BaN2 [C2/c] was studied in r²SCAN, where its mass per unit volume equals 4.958 g/cm3, its avg. NN distance r_NN equals 1.695 Å, its cell parameter a equals 7.144 Å, its unit cell dimension b equals 4.407 Å, its lattice parameter c equals 7.280 Å and its β (conventional cell) equals 104.9 °. Experimentally, BaN2 (C2/c) has a = 7.161, b = 4.378, c = 7.219 Å (298 K, powder X-ray diffraction, on the paper's own axes). Hg₅SeTe₄ [R3m] was studied in r²SCAN, where its mass per unit volume equals 7.710 g/cm3, its avg. NN distance r_NN equals 2.794 Å, its cell parameter a equals 4.598 Å, its lattice parameter c equals 56.20 Å and its mean Hg-site bond distance (CN = 4) equals 2.815 Å. Cd7Sn3 [C2/m] was studied in GGA-PBEsol, where its mass per unit volume equals 8.286 g/cm3, its avg. NN distance r_NN equals 3.125 Å, its cell parameter a equals 16.18 Å, its unit cell dimension b equals 4.481 Å, its lattice parameter c equals 6.458 Å and its β (conventional cell) equals 101.9 °. CaZnGe [P4/nmm] was studied in r²SCAN, where its mass per unit volume equals 4.702 g/cm3, its avg. NN distance r_NN equals 2.786 Å, its cell parameter a equals 4.248 Å, its lattice parameter c equals 6.971 Å and its mean Zn-site bond distance (CN = 12) equals 2.913 Å. Within r²SCAN, NaLiZnSe₂ [P3m1] is found to have a mass per unit volume of 4.034 g/cm3, an avg. NN distance r_NN of 2.559 Å, a cell parameter a of 4.134 Å, a lattice parameter c of 7.045 Å and an average distance from the Se site to its first coordination shell of 2.502 Å. rock-salt SnSe (-1.2% uniaxial strain along [110]) was studied in GGA-PBEsol, where its mass per unit volume equals 6.275 g/cm3, its avg. NN distance r_NN equals 2.966 Å, its minimum first-shell distance around Se equals 2.966 Å, its distance from Se to its farthest first-shell neighbor equals 2.974 Å and its average transverse strain equals 0.388 %. Experimentally, unstrained SnSe (orthorhombic distorted rock salt, Pnma) has a density of 6.18 g/cm³ (300 K). MoNbAl2 [P4/mmm] was studied in r²SCAN, where its mass per unit volume equals 6.335 g/cm3, its avg. NN distance r_NN equals 2.757 Å, its cell parameter a equals 3.900 Å, its lattice parameter c equals 4.185 Å and its mean Mo-site bond distance (CN = 12) equals 2.826 Å. Within r²SCAN, Sc3Hf2ZrNi6 [C2/m] is found to have a mass per unit volume of 8.201 g/cm3, an avg. NN distance r_NN of 2.714 Å, a cell parameter a of 8.936 Å, a unit cell dimension b of 6.316 Å, a lattice parameter c of 7.102 Å and a β (conventional cell) of 109.1 °. Within r²SCAN, AuAlSe2 [I-42d] is found to have a mass per unit volume of 6.547 g/cm3, an avg. NN distance r_NN of 2.458 Å, a cell parameter a of 5.897 Å, a lattice parameter c of 11.14 Å and a mean Au-site bond distance (CN = 4) of 2.618 Å. Within r²SCAN, BaSnTeO₆ [P6̄c2] is found to have a mass per unit volume of 5.569 g/cm3, an avg. NN distance r_NN of 2.040 Å, a cell parameter a of 5.349 Å, a lattice parameter c of 11.54 Å and a mean Sn-site bond distance (CN = 6) of 2.070 Å. Hf5Hg [P4/mmm] was studied in r²SCAN, where its mass per unit volume equals 13.79 g/cm3, its avg. NN distance r_NN equals 3.113 Å, its cell parameter a equals 3.170 Å, its lattice parameter c equals 13.10 Å and its mean Hf-site bond distance (CN = 12) equals 3.148 Å. Within GGA-PBEsol, BaSr₂Ga [P4/mmm] is found to have a mass per unit volume of 3.907 g/cm3, an avg. NN distance r_NN of 3.475 Å, a cell parameter a of 3.927 Å, a lattice parameter c of 10.53 Å and a mean Ga-site bond distance (CN = 8) of 3.324 Å.